r²SCAN+rVV10 gives C₂N₂PbS₂ [P-1, triclinic] a density of 4.134 g/cm³, a mean distance to the nearest neighbour of 1.511 Å, a lattice constant a of 4.022 Å, a lattice constant b of 5.887 Å, a lattice constant c of 10.98 Å and a mean distance from the Pb site to its 2 nearest neighbours of 2.610 Å. Experimentally, C2N2PbS2 (monoclinic, C2/c) has a density of 3.82 g/cm³.

GGA-PBEsol gives La3O2S [P-3m1] (on the lattice of La3N2S) a resistivity from phonons at 300 K (in the basal plane) of 34.63 μΩ cm, a resistivity from phonons at 300 K (along c) of 23.50 μΩ cm, an electron-phonon coupling constant λ of 0.446 and an electrons' mean free path at 300 K of 6.256 nm.

r²SCAN predicts that MnPt₅ intermetallic [Cmmm, orthorhombic] (remark: without LO-TO splitting) has a highest zone-center phonon of 216 cm-1.

PET-OMat-S (machine-learned potential) predicts that CGeTi₂ [R3m, rhombohedral] has a formation energy of -0.80 eV/atom.

HSEsol predicts that the magnesium cadmium zinc oxide MgCdZnO₃ [P-3m1, trigonal] (-2% uniaxial strain along [0001]) has a calculated band gap of 2.65 eV.

r²SCAN predicts that the barium yttrium oxide Ba₂Y₂O₅ [C2/m, monoclinic] has a static dielectric constant of 16.6.

PBEsol+SOC gives AgCl₆CsFrGa [F-43m, cubic] (remark: doubtful) a hole mass (harmonic mean over directions) of 0.672 m_e.

r²SCAN+D3(BJ) predicts that ordered CsRb₀.₅K₀.₅ClF [P2/m, monoclinic] (remark: doubtful: the cell and its end members may not have kept one structure) has an energy of mixing from Cs2RbKF4 and Cs2RbKCl4 in the P2/m structure of 116.0 meV/atom.

r²SCAN+rVV10 predicts that the calcium gold boride CaAuB [P-6m2, hexagonal] (on the lattice of CaIrB) has a density of states within about 0.2 eV of the Fermi level of 0.548 states/eV per atom.

HSE gives HfNbCr4 [F-43m] (+1.5% biaxial strain in the (110) plane) a volume of 14.2 Å³/atom.

AM05 gives BaCaGeS₄ [P2₁/m, monoclinic] (remark: doubtful: it includes the strain energy of another functional's geometry) a formation energy of -1.38 eV/atom.

r²SCAN+D3(BJ) predicts that the zirconium tin selenide ZrSn₂Se₆ [C2/m, monoclinic] has a volume of 26.3 Å³/atom.

BEEF-vdW predicts that RuSn2 [I4/mcm] has a volume of 20.3 Å³/atom. When it is measured, the volume is 19.37 Å³/atom (diffraction).

PET-OMat-S (machine-learned potential) predicts that HfCr₅Ga₂ intermetallic [P-4m2, tetragonal] has a lowest optical phonon at the zone centre (negative if imaginary) of 112.9 cm⁻¹.

MACE-MPA-0 (machine-learned potential) predicts that the cobalt nickel germanide CoNiGe₄ [R-3m, rhombohedral] (at 2.5 GPa) has a lowest optical phonon at the zone centre (negative if imaginary) of 71.16 cm⁻¹.

PBEsol on HSE06 bands+SOC gives ScAlN2 [P-4m2] (remark: doubtful) an electron mobility at 300 K (mean over directions) of 327.4 cm²/(V s), an electron mobility at 300 K (in the basal plane) of 346.4 cm²/(V s), an electron mobility at 300 K (along c) of 289.3 cm²/(V s), an electron mobility at 300 K (in the strained plane, on average) of 317.9 cm²/(V s) and an electron mobility at 300 K (normal to the strained plane) of 346.4 cm²/(V s).

GLLB-SC gives hexagonal cadmium telluride a calculated band gap of 1.38 eV. When CdTe (P63mc) is measured, the band gap is 1.47 eV (film, UV-Vis absorption).

optB88-vdW+SOC gives YCo [Cmcm] (on the lattice of YGe) a density of states within about 0.2 eV of the Fermi level of 1.076 states/eV per atom, a largest spin moment on one atom of 0.688 μB and a largest orbital moment on one atom, in size of 0.042 μB.

r²SCAN gives CdGa2O4 [P-42m] (+2.4% biaxial strain in the (001) plane) a strain normal to the (001) plane of -2.350 %.

GGA-PBEsol predicts that ScGa4AlAs6 [P3m1] (remark: without LO-TO splitting) has a highest zone-center phonon of 362 cm-1.

r²SCAN+D3(BJ)-ATM predicts that the francium scandium oxide FrScO₂ [P6₃/mmc, hexagonal] has a static dielectric constant of 30.3.

TASK predicts that the barium titanium platinum oxide Ba₂TiPtO₆ [Fm-3m, cubic] (remark: doubtful) has an electron effective mass of 0.34 m_e.

GGA-PBEsol predicts that Ti₃WAl₄ intermetallic [C2, monoclinic] has a formation energy of -0.24 eV/atom.

DFT-LDA gives the hafnium titanium aluminum carbide Hf₂TiAlC₄ [Pmmm, orthorhombic] a volume of 11.0 Å³/atom.